Within PBE, K4AgCl5 (space group Immm) is found to have a computed bandgap of 2.89 eV.
Within LDA, CuFeSeTe (space group Pmm2, No. 25) (-1.6% equibiaxial strain in (001)) is found to have a computed bandgap of 0.00 eV.
Ga2SeTe (space group R3m, No. 160) (external pressure of 8 GPa) was studied in LDA, where its computed bandgap equals 0.00 eV. Experimentally, GaTe0.5Se0.5 (alloy, monoclinic, C2/m) has a band gap of 1.8 eV (nanostructure, photoluminescence).
Within GW (G₀W₀@PBE), AlO3Sc (space group R3c, No. 161) is found to have a computed bandgap of 7.36 eV.
A sheet of PbSnO2 was studied in r²SCAN+rVV10, where its computed bandgap equals 2.90 eV.
AlN2Sc (space group P4/mmm, No. 123) (under uniaxial strain of +1% in the [100] direction) was studied in B3LYP, where its computed bandgap equals 2.27 eV.
A 2D sheet of S3SeW2 was studied in HSEsol, where its computed bandgap equals 2.35 eV.
H2Pd2Th (space group P6/mmm, No. 191) (at the lattice parameters of ThNi2H2) was studied in MS2, where its computed bandgap equals 0.00 eV.
Within PBE, InN3Y2 (space group P-3m1, No. 164) is found to have a computed bandgap of 1.30 eV.
hexagonal La2O2S was studied in revPBE+D3(BJ), where its computed bandgap equals 3.19 eV.
Within PBE, MoNiSi2 (space group P4/mmm) is found to have a computed bandgap of 0.00 eV.
Within GW (G₀W₀@PBE), HfO8Zr3 (space group P-4m2, No. 115) is found to have a computed bandgap of 5.66 eV.
BiLiO12V4 (space group P-1, No. 2) (external pressure of 10 GPa) was studied in LAK, where its computed bandgap equals 1.61 eV.
Within LDA, AlBGaN3 (space group Cm, No. 8) (external pressure of 4 GPa) is found to have a computed bandgap of 1.30 eV.
Within PBE+D3(BJ), chalcopyrite As2CdSi (+1.5% equibiaxial strain in (001)) is found to have a computed bandgap of 0.44 eV. As measured, unstrained As2CdSi (I-42d) has a band gap of 1.6 eV.
Within LDA, OsFe3B8 (space group Amm2) (on the lattice of OsRu3B8) is found to have a computed bandgap of 0.00 eV.